Benchmark for BaLu2S4 (Pnma)

### Volume
| source | value | notes |
|---|---|---|
| r²SCANh | 24.64 Å³/atom | calculated |
| r²SCAN+rVV10 | 24.4 Å³/atom | calculated |
| r2SCAN | 24.61 Å³/atom | calculated |
| HSE06 | 24.73 Å³/atom | calculated |
| lab | 24.44 Å³/atom | 293 K, diffraction |

### Density
| source | value | notes |
|---|---|---|
| r2SCAN | 5.93 g/cm³ | calculated |
| r²SCAN+rVV10 | 5.98 g/cm³ | calculated |
| r²SCANh | 5.93 g/cm³ | calculated |
| HSE06 | 5.9 g/cm³ | calculated |
| lab | 5.99 g/cm³ | CaFe2O4 type, X-ray density |